r2SCAN predicts that orthorhombic AgBiI4 (Imma, #74) has an a of 8.683 Å, a lattice constant b of 8.816 Å, a c-axis length of 12.61 Å, a density of 5.676 g cm⁻³, an average nearest-neighbor distance ⟨dNN⟩ of 3.058 Å and an average distance from Ag to its 6 nearest neighbors of 3.093 Å.
WC gives orthorhombic SnS (Pnma, #62) (remark: doubtful: it includes the strain energy of another functional's geometry) a formation energy from the elements of -0.5 eV/atom. As measured, it has a formation enthalpy of -100 kJ/mol (298 K).
PBEsol predicts that the (001) monoclinic RuNi2Cu2 surface (C2/m, #12) (4.1 Å film) has a surface energy γ of 2.1 J/m^2.
HSE06 gives the (11-20) C40 MoSi2 surface (3.8 Å film) an electron work function of 4.5 eV. In the lab, MoSi2 (I4/mmm) shows a work function of 4.73 eV.
MACE-MPA-0 (machine-learned potential) gives the (001) aragonite-type SrCO3 surface (8.5 Å film) a surface energy γ of 0.7 J/m^2.
PBE predicts that hexagonal CaGa2 (P6_3/mmc, #194) has an a of 4.520 Å, a c-axis length of 7.381 Å, a density of 4.566 g cm⁻³, an average nearest-neighbor distance ⟨dNN⟩ of 2.799 Å and a shortest interatomic distance of 2.688 Å. Experimentally, it has a = 4.471, c = 7.392 Å (Guinier powder XRD).
PBEsol predicts that the (110) orthorhombic Si3Ge2C3 surface (Fmm2, #42) (9.5 Å film) has a CBM depth below vacuum of 4.7 eV.
LDA predicts that VFeCoAl (F-43m) has an a of 5.603 Å, a density of 7.275 g cm⁻³, an average nearest-neighbor distance ⟨dNN⟩ of 2.426 Å and a shortest interatomic distance of 2.426 Å.